Calculated properties

When rhombohedral KLiO₈I₂ (space group R3̄m, No. 166) (at 5 GPa) is calculated with PBE0@PBE, the theoretical band gap Eg is 4.7 eV.

We ran CHGNet 0.3.0 (machine-learned potential) on orthorhombic SnGeO₄ (space group Cmmm, No. 65) and found that its frequency of the lowest Γ-point optical mode (negative values denote imaginary frequencies) is 97.51 cm⁻¹.

In experiments on ZnSiO3 (phase not stated), the formation enthalpy is -1262 kJ/mol. We ran DFT (PBEsol) on ZnSiO3 (space group Cm) and found that its ΔEf is -2.1 eV atom⁻¹.

We ran DFT (PBE) on orthorhombic CdMnTe₂ (space group Pmmm, No. 47) (remark: doubtful) and found that its DOS near EF (about ±0.4 eV) is 0.219 states/eV per atom.

When PtNiGeSi (space group P21) is calculated with DFT (PBE), the Fermi-level density of states is 0.386 states/eV per atom.

We ran DFT (PBE) on NiCu3 (space group I4/mmm) (remark: without LO-TO splitting) and found that its top zone-centre optical mode is 254 cm⁻¹.

When trigonal InAl₅Sb₆ (space group P31m, No. 157) (+2.4% biaxial strain in the (10-10) plane, other dimensions held) is calculated with DFT (PBE), the theoretical lowest direct bandgap is 0.476 eV.

When rhombohedral Sb₂Se₂Te (space group R3m, No. 160) (+1% biaxial strain in the (0001) plane) is calculated with HSE06@PBE (remark: doubtful: the step to a band edge, which was taken from another method's bands, may not hold here), the theoretical lowest direct bandgap is 0.155 eV.

When Cu2GaAlO4 (space group P-3m1) is calculated with GW (G0W0@PBEsol), the theoretical lowest direct bandgap is 3.524 eV.

We ran revPBE+D3(BJ) on a two-dimensional structure of Bi₂PCl₂I and found that its electron affinity χ is 3.8 eV.

We ran BLYP on cubic CaCrO₃ (at 2.5 GPa) and found that its volume per atom is 11 Å3/atom.

When tetragonal CdZnS₂ (space group P4̄m2, No. 115) is calculated with DFT (PBE), the volume per atom is 23 Å3/atom.

We ran DFT-LDA on orthorhombic Ga₇AlSb₈ (space group Pmm2, No. 25) (-1.6% biaxial strain in the (001) plane) and found that its volume per atom is 27 Å3/atom.

We ran DFT (PBEsol) on hexagonal Zr₂Fe₃Ge (space group P6₃/mmc, No. 194) (spins alternating (0001) planes) and found that its DOS near EF (about ±0.4 eV) is 0.763 states/eV per atom and its max. atomic spin moment ms is 1.669 μ_B.

We ran EAM (force field) on rhombohedral Mo₆Cu₇ (space group R3̄m, No. 166) (+1% biaxial strain in the (0001) plane) and found that its volume per atom is 14 Å3/atom.

We ran PET-OMAD-S (machine-learned potential) on tetragonal Cs₂PbSnI₆ (space group P4/m, No. 83) and found that its volume per atom is 46 Å3/atom.

Experimentally, CoSi2 (Fm-3m) has a formation enthalpy of -24.6 kcal/mol (298 K). We ran r2SCAN meta-GGA on CaF2-type CoSi₂ and found that its ΔEf is -0.4 eV atom⁻¹.

Experimentally, Sn (I41/amd) has a volume of 27.06 Å³/atom (298 K, diffraction). When cubic Sn (space group Ia3̄, No. 206) is calculated with DFT (PBEsol), the volume per atom is 31 Å3/atom.

We ran MACE-MPA-0 (machine-learned potential) on RuMoN2 (space group P4/mmm) and found that its ΔEf is 0.3 eV atom⁻¹.

When a sheet of GeSb2Te4 is calculated with DFT-LDA (remark: doubtful), the E_vac − E_VBM is 4.8 eV.

When trigonal La₃Sc₂InN₆ (space group P3m1, No. 156) is calculated with PET-OMat-S+D3(BJ) (machine-learned potential), the frequency of the lowest Γ-point optical mode (negative values denote imaginary frequencies) is -85.14 cm⁻¹.

When PbSiGe2 (space group P3m1) is calculated with r2SCAN meta-GGA, the DOS near EF (about ±0.2 eV) is 0.111 states/eV per atom.

When tetragonal Hf₂Au (space group I4/mmm, No. 139) (+4.5% biaxial strain in the (001) plane) is calculated with revPBE (remark: without LO-TO splitting), the top zone-centre optical mode is 160 cm⁻¹.

When orthorhombic MgCd₂STe₂ (space group Imm2, No. 44) is calculated with DFT (PBE), the maximum distance from Mg to its first-shell neighbors is 2.796 angstrom.